First-principles data

Formula; Symmetry; Theory; Remark; top zone-centre optical mode [cm-1]; measured
rock-salt CaTe; Fm-3m; r2SCANh; without LO-TO splitting; 157; -
hafnium titanate (HfTiO4); I41/a; r2SCAN meta-GGA; without LO-TO splitting; 788; -
Zr7TiNb8O24N8; P1; HSE06 hybrid DFT; without LO-TO splitting; 852; -
Bi2GeTe4; R-3m; r2SCAN+rVV10; without LO-TO splitting; 153; highest zone-centre phonon 159.8 cm⁻¹ (single crystal, 4 K, Raman scattering)
lead zirconate titanate 50/50 (Pb2ZrTiO6); P4mm; HSE06 hybrid DFT; without LO-TO splitting; 788; -
Si4C3; I213; r2SCANh; without LO-TO splitting; 876; -
HgZn5Si6As12; I-4; r2SCANh; without LO-TO splitting; 418; -
Pb6ZrTe8; Fm-3m; r2SCAN+rVV10; without LO-TO splitting; 146; -
KVCl6; C2/c; r2SCAN+rVV10; without LO-TO splitting; 387; -
Mg3Si5As6; R3; r2SCANh; without LO-TO splitting; 460; -
MgZnIn4Ge2N8; Pm; r2SCANh; without LO-TO splitting; 732; -
Gd2CuTiO6; P21/c; r2SCAN+U; without LO-TO splitting; 727; -
LaAgO2; R-3m; r2SCANh; without LO-TO splitting; 580; -
K7NaNb8O16F16; P1; r2SCANh; without LO-TO splitting; 982; -
CaScTa2O3N3; R3; HSE06 hybrid DFT; without LO-TO splitting; 956; -
copper(II) titanate (CuTiO3); P-1; HSEsol; without LO-TO splitting; 770; -